Simulation summary

LuCmSe3 [Cmcm] by r²SCAN+rVV10 -> electron band mass 0.57 mₑ
monoclinic Zn2AlAsO6 [C2/c] by r²SCAN shifted to the HSE06 gap -> index of refraction at 15° to the a-axis for a wavelength of 589 nm 1.87, n (λ = 589 nm, E at 23° to c) 1.89, index of refraction along b at a wavelength of 589 nm 1.90
orthorhombic Ta3Nb4Au [Pmmm] by r2SCAN -> worst-axis ρ0λ 11.9 ×10⁻¹⁶ Ω m²
Sr2La6Cu3TiO16 [Cmmm] by r2SCAN -> hole mass along the a-axis 1.7 mₑ, hole effective mass along the b axis 20 mₑ
orthorhombic Ca4AlGe3 [Pmm2] by r2SCAN -> volume per atom 26 Å³ per atom
tetragonal FeNi2ZnC [P4/mmm] by r2SCAN -> volume per atom 11 Å³ per atom
Sr2Fe2O5 [Pbcm] by r²SCAN+U -> energy above the convex hull 0.0 meV atom⁻¹, crystal density 4.98 g/cc
Sr4Ta3O10 [I4/mmm] by r2SCAN -> mean Bader charge on strontium atoms 1.60 e, mean Bader charge on tantalum atoms 2.59 e, mean Bader charge on oxygen atoms -1.42 e
cubic NaBa2AgH6 [Fm-3m] by HSE06 -> calculated energy band gap 1.8 eV
monoclinic Fr8I3Br4 [C2/m] by r²SCAN+rVV10 -> electron count per formula unit in the interstitial region 0.31
Sc4Mg3Co [P4/mmm] by r2SCAN -> bulk modulus B0 57 GPa
YSc2Mg8 [C2/m] by r2SCAN -> Fermi-level DOS projected onto Y 4d orbitals (per eV per Y atom) 1.28, Fermi-level DOS projected onto Sc 3d orbitals (per eV per Sc atom) 1.57
gamma-MnS [P63mc] by r2SCAN -> ∂Eg/∂p -60.3 meV/GPa, calculated dE_g/d ln V 3.61 eV, calculated change in the smallest direct energy gap per unit volumetric strain 3.55 eV, relative change in magnetic moment per unit volumetric strain, (dM/M)/(dV/V) 0.24, K 59.9 GPa; vs experiment: MnS (alabandite, Fm-3m): bulk modulus = 81 GPa (isothermal, static compression)
Mg2Ge [P-62m] by r2SCAN -> elastic shear modulus 35.4 GPa, elastic modulus (E) 88.4 GPa, negative ratio of transverse to axial strain 0.25, crystal density 3.38 g/cc, K 58.5 GPa, AU 0.19; vs experiment: Mg2Ge (Fm-3m): shear modulus = 46.8 GPa (Voigt average from measured stiffnesses), bulk modulus = 54.6 GPa (single crystal, from measured single-crystal elastic constants); Mg2Ge (antifluorite, Fm-3m): density = 3.08 g/cm³
monoclinic MnV5O12 [C2] by HSE06 -> calculated minimum vertical gap between the valence and conduction bands 1.04 eV
monoclinic TiTaNb2Mo [P2_1/m] by r2SCAN -> unscreened free-carrier plasma energy ħω_p 4.54 eV, minimum unscreened plasma energy over polarizations 4.25 eV, lowest-energy plasmon 10.55 eV, plasmonic figure of merit −ε′/ε″ at 633 nm 0.17, αs (opaque sample) 34 %, fraction of daylight transmitted by a 10-nm-thick film 22 %
rhombohedral CaCd3Br8 [R-3m] by HSE06 -> calculated energy band gap 4.1 eV
Sc2NiGa8 [P4/mmm] by r2SCAN -> elastic tensor component C11 177 GPa, elastic tensor component C12 39.5 GPa, elastic tensor component C13 58.8 GPa, elastic tensor component C33 170 GPa, elastic tensor component C44 39.9 GPa, elastic tensor component C66 39.4 GPa
tetragonal Li7MnN4 [P4_2/nmc] by r2SCAN -> energy above the convex hull 0.0 meV atom⁻¹, E_coh per atom 3.46 eV/atom, crystal density 2.48 g/cc; vs experiment: Li7MnN4 (cubic, CaF2-type superstructure, P-43n): density = 2.42 g/cm³ (X-ray diffraction)
tetragonal Ti4RhIn3 [P4/mmm] by r2SCAN -> unscreened plasma frequency 2.93 eV, rms Fermi velocity ⟨v_F²⟩^(1/2) 2.63 ×10⁵ m/s, ρ0 × λ 17.2 ×10⁻¹⁶ Ω m², smallest intraband plasma frequency 1.61 eV, maximum plasma energy ħω_p 3.40 eV, ρλ product along the best axis 12.6 ×10⁻¹⁶ Ω m²
monoclinic Y2ZnGa2 [C2/m] by r2SCAN -> net spin moment 0.1 μB per atom
monoclinic SrRu3O9 [P2_1/m] by r2SCAN -> Ru 4d orbital occupancy per atom 5.5, occupied Ru 4d band centre relative to EF -4.69 eV, O 2p orbital occupancy per atom 4.8, occupied O 2p band centre relative to EF -3.72 eV
YMoN3 [P21/m] by r2SCAN -> splitting of the top two valence bands 0.43 eV
tetragonal V4NiRu5 [P4/mmm] by r2SCAN -> Bader volume averaged over V sites 9.1 Å3, Bader volume averaged over Ni sites 10.6 Å3, Bader volume averaged over Ru sites 16.8 Å3